At the DFT-PBE level, Li3Ga (R-3m) shows an atomic volume of 16.1 Å³/atom.

According to DFT-r2SCAN, Li3Mn3BiAs2 (P-62m) has a crystallographic density Dx of 5.23 g/cc and a crystal binding energy relative to isolated atoms of 2.96 eV per atom.

At the DFT-r2SCAN level, wurtzite manganese mononitride shows an atomic volume of 11.0 Å³/atom.

At the DFT-HSE06 level, Cd3SeS2I4 (Pm) shows an atomic volume of 43.3 Å³/atom.

According to r²SCAN+rVV10, calcium nitride (P-3m1) has a magnetization M of 0.00 μB per atom.

According to DFT-HSE06, CsLaS2 (R-3m) has a theoretical smallest valence-to-conduction band separation at the same k-point of 3.57 eV.

According to DFT-HSE06, Cs2PtPo2 (Immm) has a theoretical smallest valence-to-conduction band separation at the same k-point of 1.97 eV.

At the optB88-vdW level, Tl3PbSBr3 (R3m) shows a formation energy of -0.74 eV per atom.

According to DFT-PBE, Ca3Al (Fm-3m) has a crystallographic density Dx of 1.96 g/cc, a signed distance to the hull of all other phases (positive above) of 101 meV per atom, a crystal binding energy relative to isolated atoms of 2.34 eV per atom and a DOS at the Fermi level of 0.85 per eV per atom. In the lab, Ca3Al (amorphous) shows a density of 1.8 g/cm³.

According to DFT-r2SCAN, Sr2AsCl (P21/c) has a crystallographic density Dx of 3.89 g/cc and a crystal binding energy relative to isolated atoms of 3.85 eV per atom.

According to DFT-r2SCAN, LaGd3Mg2Ni3 (Amm2) has a maximum magnetic moment on an individual atom of 7.13 Bohr magnetons, a magnetization of 0.42 T, an abs(P(EF)) of 0.0 % and an energy change from FM to the most stable non-FM ordering of -6.6 meV per magnetic atom.

According to DFT-HSE06, CsAgF4 (C2/m) has a theoretical smallest valence-to-conduction band separation at the same k-point of 3.89 eV.

At the r²SCAN+U level, Ba2MnTiO6 (R3m) shows a magnetization M of 0.00 μB per atom.

According to r²SCAN+U, Cs2AgNiF6 (I4/mmm) (remark: the magnetic order is undecided) has a magnetization M of 0.10 μB per atom.

According to DFT-r2SCAN, TiMnAl (Imma) has a maximum magnetic moment on an individual atom of 3.09 Bohr magnetons, a magnetization of 0.42 T and an abs(P(EF)) of 29 %.

According to a Pourbaix diagram (r²SCAN+rVV10, with tabulated energies of ions and oxides), ullmannite-type IrSbS has a highest atomic fraction in aqueous or gaseous species (excluding O and H atoms) at pH 7 over the potential range −0.7 to 0.7 V of 67 %, a volume ratio of oxygen-containing solid products to the parent phase at its least stable potential between −0.7 and 0.7 V at pH 7 of 0.0 and a maximum Pourbaix decomposition energy at pH 7 from −0.7 to 0.7 V of 1.18 eV per atom.

At the DFT-PBE level, Tl4Te3S8 (R32) shows an atomic volume of 29.9 Å³/atom.

At the DFT-PBE level, EuTiO3 (I4/mcm) shows a shear elastic modulus of 83.2 GPa and a tensile modulus of 216 GPa. When EuTiO3 (Pm-3m) is measured, the Young's modulus is 280 GPa (from the resonant ultrasound elastic moduli of Li et al.).

At the DFT-r2SCAN level, Li3BeH5 (I4/mcm) shows a crystallographic density Dx of 0.83 g/cc, a signed distance to the hull of all other phases (positive above) of 57 meV per atom and a crystal binding energy relative to isolated atoms of 2.57 eV per atom.

According to HSE06+D3, Cu2Hg2Se2IBr (Pmma) has a theoretical smallest valence-to-conduction band separation at the same k-point of 1.88 eV, a crystallographic density Dx of 7.21 g/cc and a signed distance to the hull of all other phases (positive above) of 17 meV per atom.

According to DFT-HSE06, SrZrGeO5 (C2/c) has a theoretical E_gap of 5.52 eV.

According to DFT-PBE, Ta2Os4IrSiB2 (P4/mbm) has a crystallographic density Dx of 17.48 g/cc, a signed distance to the hull of all other phases (positive above) of -15 meV per atom, a crystal binding energy relative to isolated atoms of 7.92 eV per atom and a DOS at the Fermi level of 0.22 per eV per atom.

According to DFT-r2SCAN, Cs2CaTiF6 (Fm-3m) has a magnetization M of 0.20 μB per atom.

At the rev-vdW-DF2 level, rhombohedral yttrium oxychloride shows a magnetization M of 0.00 μB per atom.

According to DFT-r2SCAN, Mn3Co4SiC (Pmmm) has a formation energy of -0.19 eV per atom.

At the r²SCAN+rVV10 level, L-antimony(III) oxyfluoride (Pnma) shows a shear elastic modulus of 22 GPa and a tensile modulus of 54 GPa.

At the DFT-r2SCAN level, LaAuSn (P63/mmc) shows a formation energy of -0.94 eV per atom.

At the DFT-r2SCAN level, LiLuW2O8 (P2/c) shows a formation energy of -2.74 eV per atom.

According to DFT-PBE, La2Al2Br (R-3m) has an atomic volume of 27.8 Å³/atom.

At the DFT-HSE06 level, Mg2CoH5 (I4mm) shows a theoretical E_gap of 1.03 eV. Experimentally, Mg2CoH5 (P4/nmm) has a band gap of 2.0 eV (empty Mg p-states to valence band edge, X-ray absorption and emission).

At the DFT-r2SCAN level, VIBr (Pca21) shows an atomic volume of 28.2 Å³/atom.

According to DFT-PBE, CrPt6Ge (Fm-3m) has a crystallographic density Dx of 17.55 g/cc, a signed distance to the hull of all other phases (positive above) of 43 meV per atom, a crystal binding energy relative to isolated atoms of 5.37 eV per atom and a DOS at the Fermi level of 0.85 per eV per atom.